Simulation summary

Within mBJ, CuSiF6 (space group P-1) is found to have a maximum local spin moment of 0.915 μ_B. Within HSEsol, perovskite SmVO3 is found to have a maximum local spin moment of 5.051 μ_B. Within MS0, NiTa2O6 (nickel tantalate) (space group #136) is found to have a maximum local spin moment of 1.704 μ_B. Experimentally, NiTa2O6 (P42/mnm) has an ordered moment of 1.6 μB (for Ni, 1.5 K, neutron powder diffraction). Within DFT (PBEsol), Zn8In8PO19 (space group #160) is found to have a maximum local spin moment of 0.292 μ_B. Within r2SCAN meta-GGA, Co substituting for Au (site 2 of 3) in La2Au4CuGa3 (space group P-4m2) (1 in 16) (remark: doubtful) is found to have a maximum local spin moment of 1.563 μ_B. FeCu4Se2S2 (space group #42) was studied in HSE06 hybrid DFT, where its maximum local spin moment equals 3.549 μ_B. Within r²SCAN+rVV10, a 2D sheet of CuC4N2H4Cl2 is found to have a maximum local spin moment of 0.612 μ_B. Within r2SCAN meta-GGA, the zinc vanadium oxide Zn2V3O8 (space group #12) (remark: doubtful: the cell isn't fully relaxed) is found to have a maximum local spin moment of 0.863 μ_B. Cu substituting for Cr in CrSnO2 (space group P63/mmc) (1 in 8) was studied in r²SCAN+rVV10, where its maximum local spin moment equals 2.619 μ_B. Within DFT (PBEsol), a neutral Ga vacancy (site 4 of 6) in Ga6P3AsSb2 (space group P3m1) (36-atom cell) is found to have a maximum local spin moment of 0.099 μ_B. Within r2SCAN meta-GGA, the (110) surface of YMnAu4 (space group P4/mmm) (5.0 Å film) is found to have a maximum local spin moment of 4.505 μ_B. Within B3PW91, Ba2La2CoTe2O12 (space group #148) is found to have a maximum local spin moment of 2.708 μ_B. Measurements on it find an ordered moment of 0.63 μB (for Co, 1.6 K, powder neutron diffraction). KNdW2O8 (potassium neodymium double tungstate) (space group #12) was studied in DFT (PBEsol), where its maximum local spin moment equals 2.885 μ_B. the copper iridium aluminum oxide Cu15IrAl16O32 (space group #166) was studied in r2SCAN meta-GGA, where its maximum local spin moment equals 0.926 μ_B. A sheet of V2MnBr6 (space group C2/m) (2 layers) was studied in SOGGA (remark: not the ground state), where its maximum local spin moment equals 4.427 μ_B. Within HSE06 hybrid DFT, the (001) surface of Fe5Ni6Ge (space group Immm) (15.7 Å film) (remark: doubtful: the cells may be in different spin or electronic states, so their differences needn't come from the stated change) is found to have a maximum local spin moment of 3.391 μ_B. Within PBEsol+SOC, the gallium vanadium oxide Ga2V2O7 (space group #12) is found to have a maximum local spin moment of 0.965 μ_B and a maximum absolute local orbital moment of 0.019 μ_B. the cesium rubidium iron hydride CsRbFeH4 (space group #119) was studied in HSE12s, where its maximum local spin moment equals 3.451 μ_B. P replacing S in cesium gadolinium sulfide CsGdS2 (space group #194) (1 in 16) was studied in r2SCAN meta-GGA, where its maximum local spin moment equals 7.023 μ_B. Within DFT-LDA, MnSe2O5 (space group #15) is found to have a maximum local spin moment of 4.773 μ_B. Within DFT (PBEsol), the (11-20) surface of strontium ruthenium osmium oxide SrRuOsO6 (space group #149) (7.9 Å film) (remark: doubtful) is found to have a maximum local spin moment of 0.563 μ_B. Within HSE06 hybrid DFT, the rhenium chromium oxide ReCr2O6 (space group #136) is found to have a maximum local spin moment of 2.603 μ_B. Experiment gives it an ordered moment of 1.63 μB (for Cr, 2 K, neutron powder diffraction). Within PBEsol+U, the magnesium vanadium oxide MgVO2 (space group #141) is found to have a maximum local spin moment of 2.645 μ_B. Within PBEsol+SOC, the strontium rhodium fluoride SrRhF6 (space group #166) is found to have a maximum local spin moment of 0.585 μ_B and a maximum absolute local orbital moment of 0.438 μ_B. Within r2SCAN meta-GGA, Mo replacing Nb in KNaLaNbO5 (space group #129) (1 in 4) (remark: doubtful: differences from other cells or methods may come from unequal k-meshes, smearings or other settings) is found to have a maximum local spin moment of 0.516 μ_B. Within HSE12s, the zirconium titanium chromium nitride Zr2Ti2CrN5 (space group #107) (remark: not the ground state) is found to have a maximum local spin moment of 2.932 μ_B. Within r²SCAN+rVV10, Ir replacing Hg in cinnabar-type mercury oxide (1 in 12) (remark: doubtful) is found to have a maximum local spin moment of 0.605 μ_B. Within mBEEF, the magnesium manganese tin bromide Mg3MnSn2Br18 (space group #2) is found to have a maximum local spin moment of 3.347 μ_B. Within HSEsol, CaVAs2O8 (100) (space group #12) (8.0 Å film) is found to have a maximum local spin moment of 0.315 μ_B. Within DFT-LDA, the (010) surface of strontium nickel fluoride SrNiF4 (space group #36) (21.5 Å film) (remark: not the ground state) is found to have a maximum local spin moment of 1.671 μ_B. inverse spinel NFO (space group #74) was studied in EV93 (remark: doubtful: the moment doesn't fit the electron count, so bands are partly filled on this k-mesh), where its maximum local spin moment equals 3.975 μ_B. Measurements on NiFe2O4 (inverse spinel, Fd-3m) find an ordered moment of 4.86 μB (for Fe, tetrahedral A site, neutron diffraction). Sb replacing S in NaHS (sodium bisulfide) (space group #160) (1 in 12) was studied in r2SCAN meta-GGA (remark: doubtful), where its maximum local spin moment equals 0.062 μ_B.